| Crystal | Space group | Functional | Remark | Energy of formation [eV/atom] | measured |
|---|---|---|---|---|---|
| Ti3MnCr4 | Im-3m | optB88-vdW | doubtful: it includes the strain energy of another functional's geometry | 0.06 | - |
| In$_7$P$_6$As | R3m, No. 160 | r²SCAN | - | -0.37 | - |
| Mo$_2$CuAl$_3$ | P6$_3$/mmc, No. 194 | LDA | doubtful: it includes the strain energy of another functional's geometry | -0.19 | - |
| platinum silicide | I4/mcm, No. 140 | AM05 | doubtful: it includes the strain energy of another functional's geometry | -0.52 | PtSi (Pnma): formation enthalpy -120 kJ/mol (298.15 K) |
| Ni5Al | Pmmn | r²SCAN | - | -0.25 | - |
| Hf$_3$TiBi$_2$P$_2$ | P3m1, No. 156 | r2SCAN+SOC | - | -0.89 | - |
| Sc6GeTe4S | C2/m | PET-OMat-S (machine-learned potential) | - | -1.22 | - |
| Cd$_4$SnS$_5$ | I4/mmm, No. 139 | r²SCAN | - | -0.67 | - |
| HfTa$_2$Mn$_3$ | P4/mmm, No. 123 | PBEsol | - | -0.24 | - |
| Ti$_3$WAl$_2$C$_2$ | P3m1, No. 156 | MS-B86bl | doubtful: it includes the strain energy of another functional's geometry | -0.61 | - |
| RhPt$_2$Ge$_4$ | C2/m, No. 12 | SevenNet-0 (machine-learned potential) | - | -0.45 | - |
| V$_7$WMo$_4$Pd$_4$ | I4mm, No. 107 | r2SCAN+SOC | doubtful: it includes the strain energy of another functional's geometry | -0.18 | - |
| Co$_2$Pt | I4/mmm, No. 139 | PBEsol | - | -0.03 | - |
| LaY$_3$Ag$_2$ | P4/mmm, No. 123 | r²SCAN | - | -0.21 | - |
| Pd$_3$Ag$_2$Sn | P2/m, No. 10 | HSE06 | doubtful: it includes the strain energy of another functional's geometry | -0.42 | - |
| CaSn$_2$Br$_6$ | C2/m, No. 12 | r2SCAN-L | doubtful: it includes the strain energy of another functional's geometry | -1.38 | - |